Computed values

Crystal, Symmetry, System, expt., Theory, Remark, Result
TaW2Mo5, "I4/mmm, no. 139", -, -, r²SCAN, -, cell volume per atom 15.9 Å^3/atom
SnZn4Se5, "Imm2, no. 44", -0.5% biaxial strain in the (001) plane, -, GGA-PBEsol, -, cell volume per atom 24.5 Å^3/atom
Zr5Ag, P4/mmm, -, -, PET-MAD-S 1.6 (machine-learned potential), -, cell volume per atom 22.5 Å^3/atom
BiSbSTeSe, "Cm, no. 8", -, -, GAM, doubtful: it includes the strain energy of another functional's geometry, heat of formation -0.13 eV atom⁻¹
SrPd2Pt2Ag, Imm2, -, -, GGA-PBEsol, -, density of electronic states g(E) within roughly 0.2 eV on either side of the Fermi level 0.607 states/eV per atom
TaTiRu3, "Cmcm, no. 63", -, -, r²SCAN, -, theoretical density 11.79 g cm⁻³; mean nearest-neighbour distance 2.602 Å; lattice parameter along the a axis 4.378 Å; lattice constant b 15.63 Å; lattice parameter c 4.378 Å; average Ti-site bond length (14 nearest neighbors) 2.858 Å
zirconium sulfocarbide MAX phase, -, -, volume = 15.12 Å³/atom (diffraction), r²SCAN, -, cell volume per atom 15.5 Å^3/atom
MgCa2F6, "P-31m, no. 162", +1.5% uniaxial strain along [0001], -, HSE, -, "calculated direct gap Eg,dir 9.087 eV"